DFT results

Task: estimate the PBEsol0 result for rock-salt cesium chloride (Fm-3m).
Answer: calculated largest gap near E_F 6.923 eV and calculated HOMO-LUMO gap 6.923 eV
In experiments on CsCl (Pm-3m), the band gap is 8.3 eV.

Q: What does HSE06@PBE give for a neutral native O interstitial (O(i)) in theta-aluminum oxide (60-atom supercell)?
A: The calculated largest gap near E_F is 6.082 eV and the calculated HOMO-LUMO gap is 6.082 eV.
Measurements on undoped Al2O3 (θ, C2/m) find a band gap of 7.4 eV.

Task: estimate the DFT (PBEsol) result for neutral antisite Si on the Ge sublattice (SiGe) (site 5 of 5) in monoclinic Ge7Si (C2/m) (32-atom supercell).
Answer: calculated largest gap near E_F 0.219 eV and calculated HOMO-LUMO gap 0.219 eV

Q: What does HSEsol give for B substituting for C in beta-K2CO3 (C2/c) (25% B)?
A: The calculated largest gap near E_F is 3.930 eV, the calculated HOMO-LUMO gap is 1.408 eV, the net spin magnetisation per cell is 1 μ_B and the maximum site-projected spin moment is 0.230 μ_B.